YCuOS in P4/nmm, tetragonal, at p = 5 GPa by DD-RSH-CAM -> calculated smallest valence-to-conduction band gap at the same k-point 3.627 eV
ThOHF in R-3m, rhombohedral by r2SCAN+D3(BJ) -> calculated smallest valence-to-conduction band gap at the same k-point 4.683 eV
Hf₂SnS₃Se₃ in P3m1, trigonal, +3% biaxial strain parallel to (0001) by HSE06+D3(BJ) -> calculated smallest valence-to-conduction band gap at the same k-point 1.935 eV, elastic strain energy 19.25 meV per atom, direction-averaged in-plane stress σip (positive for tension) 4.487 GPa
BaAg2SiS2Te2 in C2, +2.4% biaxial strain in the (001) plane by MS2 -> calculated smallest valence-to-conduction band gap at the same k-point 1.124 eV
KTlGeCl₆ in F-43m, cubic, in the unit cell of CsKGeCl₆ by r2SCANh -> calculated smallest valence-to-conduction band gap at the same k-point 3.350 eV
ordered GaP₀.₂As₀.₈ in I-4m2, tetragonal, +1.6% biaxial strain parallel to (001) by DD-RSH-CAM -> calculated smallest valence-to-conduction band gap at the same k-point 1.299 eV; vs measured: unstrained GaP0.2As0.8 (alloy, F-43m): band gap = 1.62 eV (300 K)
Ag₂ZnSiS₄ in I-4, tetragonal, +1.6% uniaxial deformation along [110] by HISS -> calculated smallest valence-to-conduction band gap at the same k-point 3.590 eV, elastic strain energy 1.052 meV per atom, uniaxial stress (tension positive) 0.999 GPa; vs measured: unstrained Ag2ZnSiS4 (monoclinic, Pc): band gap = 3.28 eV (direct)
Al4N3P in I-42m, on the lattice of Ga4N3P by HSE12 -> calculated smallest valence-to-conduction band gap at the same k-point 2.515 eV
BaMg2SbBi in P3m1 by HSE06 -> calculated smallest valence-to-conduction band gap at the same k-point 1.517 eV
B₂PSb in R3m, rhombohedral by HSE06 -> calculated smallest valence-to-conduction band gap at the same k-point 1.720 eV
CdZn₃S₂Se₂ in Amm2, orthorhombic by DD-RSH-CAM -> calculated smallest valence-to-conduction band gap at the same k-point 2.765 eV
MgPb₅SSe₅ in P2/m, monoclinic, +1.5% biaxial strain parallel to (001) by HSE06 -> calculated smallest valence-to-conduction band gap at the same k-point 0.833 eV, elastic strain energy 2.828 meV per atom, direction-averaged in-plane stress σip (positive for tension) 1.086 GPa